First-principles data

r2SCAN meta-GGA gives Ni7Pd3 in C2/m, no. 12 a cell volume per atom of 12.0 Å3/atom.

r2SCAN meta-GGA gives SrTiN2 in P4/nmm a cell volume per atom of 14.5 Å3/atom.

r2SCAN meta-GGA gives LaWN3 in R3c a cell volume per atom of 13.0 Å3/atom.

When Cs2P3 (Fmmm) is measured, the volume is 35.29 Å³/atom (diffraction). r2SCAN meta-GGA gives Cs2P3 in Fmmm, no. 69 a cell volume per atom of 36.3 Å3/atom.

r2SCAN+rVV10 predicts that HgCdTe2 in R3m has a cell volume per atom of 34.7 Å3/atom.

r2SCAN meta-GGA predicts that HfZn3Ga3 in P4/mmm, no. 123 has a cell volume per atom of 16.6 Å3/atom.

r2SCAN meta-GGA predicts that TiSn2 in Fddd, no. 70 has a cell volume per atom of 22.4 Å3/atom.

As measured, Bi2CuO4 (P4/ncc) has a volume of 15.04 Å³/atom (diffraction). r2SCAN+U gives kusachiite (Bi2CuO4) a cell volume per atom of 15.1 Å3/atom.

GGA-PBEsol gives Ti2Ta3B6 in Cmmm, no. 65 a cell volume per atom of 10.2 Å3/atom.

As measured, ZrC (Fm-3m) has a volume of 12.98 Å³/atom (298 K, diffraction). r2SCAN meta-GGA gives cubic ZrC a cell volume per atom of 13.1 Å3/atom.

r2SCAN+U predicts that LiCoAsO4 in Pnma has a cell volume per atom of 10.9 Å3/atom.

r2SCAN+rVV10 predicts that Na3BeH5 in I4/mcm, no. 140 has a cell volume per atom of 10.8 Å3/atom.

r2SCAN+rVV10 gives BaSr4O5 in R-3m a cell volume per atom of 17.7 Å3/atom.

r2SCAN meta-GGA predicts that CaCo5P3 in Cmcm, no. 63 has a cell volume per atom of 12.7 Å3/atom.

r2SCAN meta-GGA predicts that FeSiB in C2/m, no. 12 has a cell volume per atom of 10.0 Å3/atom.

optB88-vdW gives NdOsI in P-3m1, no. 164 a cell volume per atom of 31.0 Å3/atom.

HSEsol predicts that Cs3AuPb4 in Pmmn, no. 59 has a cell volume per atom of 43.8 Å3/atom.

r2SCAN meta-GGA predicts that Y3IrGe3 in C2/m, no. 12 has a cell volume per atom of 21.2 Å3/atom.

r2SCAN meta-GGA gives RuAsSe in P2_1/c, no. 14 a cell volume per atom of 17.7 Å3/atom.

r2SCAN+rVV10 predicts that rock salt SiTe has a cell volume per atom of 23.9 Å3/atom.

r2SCAN meta-GGA gives Mn3FeGe2 in Ibam, no. 72 a cell volume per atom of 14.6 Å3/atom.

r2SCAN+U predicts that La3FeO6 in Cmc2_1, no. 36 has a cell volume per atom of 15.9 Å3/atom.

r2SCAN meta-GGA predicts that YRu2B2 in Fddd, no. 70 has a cell volume per atom of 14.3 Å3/atom.

When CsI (Pm-3m) is measured, the volume is 47.62 Å³/atom (diffraction). r2SCAN meta-GGA gives CsCl-type CsI in Pm-3m, no. 221 a cell volume per atom of 49.0 Å3/atom.

r2SCAN+U predicts that MgCoF6 in C2/m, no. 12 (spin-restricted) has a cell volume per atom of 11.8 Å3/atom.

r2SCAN meta-GGA predicts that SrSiO3 in C2/c, no. 15 has a cell volume per atom of 13.8 Å3/atom.

r2SCAN meta-GGA predicts that YZr2N3 in P-3m1 has a cell volume per atom of 12.8 Å3/atom.

r2SCAN meta-GGA gives 6H-BaTcO3 in P6_3/mmc, no. 194 a cell volume per atom of 13.6 Å3/atom.

Experiment gives BaMo6S8 (R-3) a volume of 19.54 Å³/atom (177 K, diffraction). r2SCAN meta-GGA predicts that Chevrel-phase BaMo6S8 has a cell volume per atom of 20.1 Å3/atom.

GGA-PBEsol gives Sc4AsS3 in I4/mmm a cell volume per atom of 17.8 Å3/atom.

In experiments on ScRe2 (P63/mmc), the volume is 17.23 Å³/atom (diffraction). r2SCAN meta-GGA predicts that C14 Laves phase ScRe2 has a cell volume per atom of 17.1 Å3/atom.

r2SCAN meta-GGA gives TaMnAl in Cmcm, no. 63 a cell volume per atom of 14.9 Å3/atom.